{"compound": "ordered Mg₀.₂₅Hg₀.₂₅Cd₀.₅Se", "space_group": "I4̄2m, #121", "system": "temperature: 300", "method": "Boltzmann equation in PBEsol", "average phonon thermal conductivity at 300 K from Boltzmann transport with the PBEsol functional [W/(m K)]": 1.83, "phonon thermal conductivity κph in the direction where it is lowest, from the Boltzmann equation with the PBEsol functional at 300 K [W/(m K)]": 1.76, "lattice thermal conductivity anisotropy κ_max/κ_min at 300 K (PBEsol, BTE)": 1.07, "average phonon linewidth-to-frequency ratio at 300 K from the Boltzmann transport equation with PBEsol [%]": 3.30, "fraction of lattice thermal conductivity due to wave-like tunneling at 300 K from the Boltzmann transport equation with PBEsol [%]": 5.09}
{"compound": "magnesium aluminum chromium sulfide Mg₂AlCr₃S₈", "space_group": "R3̄m, #166", "system": "temperature: 300", "method": "Boltzmann equation in PBEsol", "remark": "without scattering by spins", "average phonon thermal conductivity at 300 K from Boltzmann transport with the PBEsol functional [W/(m K)]": 15.53, "phonon thermal conductivity κph in the direction where it is lowest, from the Boltzmann equation with the PBEsol functional at 300 K [W/(m K)]": 14.68, "lattice thermal conductivity anisotropy κ_max/κ_min at 300 K (PBEsol, BTE)": 1.09}
{"compound": "copper zinc tin sulfide Cu₂ZnSnS₄", "space_group": "I4̄, #82", "system": "temperature: 300, grain: 20", "method": "Boltzmann equation in PBEsol", "average phonon thermal conductivity at 300 K from Boltzmann transport with the PBEsol functional [W/(m K)]": 12.22, "phonon thermal conductivity κph in the direction where it is lowest, from the Boltzmann equation with the PBEsol functional at 300 K [W/(m K)]": 12.13, "lattice thermal conductivity anisotropy κ_max/κ_min at 300 K (PBEsol, BTE)": 1.02, "average phonon linewidth-to-frequency ratio at 300 K from the Boltzmann transport equation with PBEsol [%]": 1.25, "fraction of lattice thermal conductivity due to wave-like tunneling at 300 K from the Boltzmann transport equation with PBEsol [%]": 0.99, "orientation-averaged lattice thermal conductivity κ_lat including grain-boundary scattering (d = 20 nm, T = 300 K, PBEsol-BTE) [W/(m K)]": 2.31, "expt.": "thermal conductivity 4.72 W/(m K) (300 K)"}
{"compound": "bismuth magnesium oxide Bi₂Mg₄O₉", "space_group": "P3̄c1, #165", "system": "temperature: 300, grain: 20", "method": "Boltzmann equation in PBEsol", "average phonon thermal conductivity at 300 K from Boltzmann transport with the PBEsol functional [W/(m K)]": 7.41, "phonon thermal conductivity κph in the direction where it is lowest, from the Boltzmann equation with the PBEsol functional at 300 K [W/(m K)]": 6.90, "lattice thermal conductivity anisotropy κ_max/κ_min at 300 K (PBEsol, BTE)": 1.22, "average phonon linewidth-to-frequency ratio at 300 K from the Boltzmann transport equation with PBEsol [%]": 1.42, "fraction of lattice thermal conductivity due to wave-like tunneling at 300 K from the Boltzmann transport equation with PBEsol [%]": 5.11, "orientation-averaged lattice thermal conductivity κ_lat including grain-boundary scattering (d = 20 nm, T = 300 K, PBEsol-BTE) [W/(m K)]": 2.15}
{"compound": "lutetium gold sulfide LuAuS₂", "space_group": "P6₃/mmc, #194", "system": "temperature: 300", "method": "Boltzmann equation in PBEsol", "average phonon thermal conductivity at 300 K from Boltzmann transport with the PBEsol functional [W/(m K)]": 2.12, "phonon thermal conductivity κph in the direction where it is lowest, from the Boltzmann equation with the PBEsol functional at 300 K [W/(m K)]": 1.97, "lattice thermal conductivity anisotropy κ_max/κ_min at 300 K (PBEsol, BTE)": 1.22, "average phonon linewidth-to-frequency ratio at 300 K from the Boltzmann transport equation with PBEsol [%]": 3.97, "fraction of lattice thermal conductivity due to wave-like tunneling at 300 K from the Boltzmann transport equation with PBEsol [%]": 5.24}
{"compound": "pseudowollastonite-type SrGeO₃", "space_group": "C2/c, #15", "system": "temperature: 300", "method": "Boltzmann equation in PBEsol", "average phonon thermal conductivity at 300 K from Boltzmann transport with the PBEsol functional [W/(m K)]": 1.89, "phonon thermal conductivity κph in the direction where it is lowest, from the Boltzmann equation with the PBEsol functional at 300 K [W/(m K)]": 1.63, "lattice thermal conductivity anisotropy κ_max/κ_min at 300 K (PBEsol, BTE)": 1.47, "average phonon linewidth-to-frequency ratio at 300 K from the Boltzmann transport equation with PBEsol [%]": 4.70, "fraction of lattice thermal conductivity due to wave-like tunneling at 300 K from the Boltzmann transport equation with PBEsol [%]": 21.00}
{"compound": "chalcopyrite AlCuTe₂", "system": "temperature: 300", "method": "Boltzmann equation in PBEsol", "average phonon thermal conductivity at 300 K from Boltzmann transport with the PBEsol functional [W/(m K)]": 11.73, "phonon thermal conductivity κph in the direction where it is lowest, from the Boltzmann equation with the PBEsol functional at 300 K [W/(m K)]": 11.64, "lattice thermal conductivity anisotropy κ_max/κ_min at 300 K (PBEsol, BTE)": 1.01, "average phonon linewidth-to-frequency ratio at 300 K from the Boltzmann transport equation with PBEsol [%]": 1.05, "fraction of lattice thermal conductivity due to wave-like tunneling at 300 K from the Boltzmann transport equation with PBEsol [%]": 0.89, "expt.": "thermal conductivity 5.6 W/(m K) (300 K, less the electrons' part)"}
{"compound": "Sc4Ga2O", "space_group": "I4/mmm", "system": "temperature: 300, grain: 20", "method": "Boltzmann equation in PBEsol", "remark": "without scattering by electrons; metallic, and in good metals electrons carry most of the heat; the lattice part leaves out scattering by electrons, so may be too high", "average phonon thermal conductivity at 300 K from Boltzmann transport with the PBEsol functional [W/(m K)]": 6.85, "phonon thermal conductivity κph in the direction where it is lowest, from the Boltzmann equation with the PBEsol functional at 300 K [W/(m K)]": 2.79, "lattice thermal conductivity anisotropy κ_max/κ_min at 300 K (PBEsol, BTE)": 3.18, "orientation-averaged lattice thermal conductivity κ_lat including grain-boundary scattering (d = 20 nm, T = 300 K, PBEsol-BTE) [W/(m K)]": 3.40}